Calculated properties

SCAN run on rutile HfO2 [P42/mnm] finished: theoretical Eg = 4.44 eV; vs observed: HfO2 (phase not stated): band gap = 5.8 eV (approximate value)
HSE06@PBE run on Sn₂PtS₄Se₂, free-standing 2D crystal, in-plane strain: +1.6%, biaxial finished: theoretical Eg = 2.20 eV
GW (G0W0 from PBE) run on BAlAs₂ [P3m1] (remark: doubtful: the step to a band edge, which was taken from another method's bands, may not hold here) finished: theoretical Eg = 0.85 eV
HSE run on Hf2SSe3 [P3m1], +1% biaxial strain in the (0001) plane finished: theoretical Eg = 1.14 eV; vs observed: unstrained Hf2SSe3 (alloy, P-3m1): band gap = 1.35 eV (300 K, optical absorption edge)
GGA-PBE run on Ti4TaCN4 [Imm2] finished: theoretical Eg = 0.00 eV
revTPSS run on HgSnSe2 [R-3m] finished: theoretical Eg = 0.00 eV
HSE06@PBE run on InGaP2 [Cm], at 0.5 GPa finished: theoretical Eg = 1.93 eV; vs observed: Ga0.5In0.5P (alloy, F-43m) at ambient pressure: band gap = 1.9 eV (298 K, direct, random alloy (disordered Ga/In))
GGA-PBE run on FeCr₂S₂Se₂ [C2/m] finished: theoretical Eg = 0.00 eV
r2SCAN+rVV10 run on PbSe [Cmcm] finished: theoretical Eg = 1.19 eV; vs observed: PbSe (phase not stated): band gap = 0.27 eV (300 K, direct, at L point)
HSE run on In4PAs2Sb [Pmm2] finished: theoretical Eg = 0.34 eV
GGA-PBEsol run on Nb₂VN₃ [P6̄m2], +3.6% isotropic strain within the (0001) plane finished: theoretical Eg = 0.00 eV
DFT-LDA run on Au2GaAlO4 [P-3m1], on the lattice of In2GaAlO4 finished: theoretical Eg = 0.00 eV
HSE06@PBE run on c-Si finished: theoretical Eg = 1.15 eV; vs observed: band gap = 1.11 eV (diamond, 298 K)
DFT-LDA run on RuNbN2 [P4/mmm] finished: theoretical Eg = 0.00 eV
HSEsol run on Pb₄SnSe₅ [I4/mmm], +0.8% isotropic strain within the (001) plane finished: theoretical Eg = 0.32 eV
HSE06@PBE run on KF [Fm-3m], at 7.5 GPa finished: theoretical Eg = 9.21 eV; vs observed: KF (Fm-3m) at ambient pressure: band gap = 10.8 eV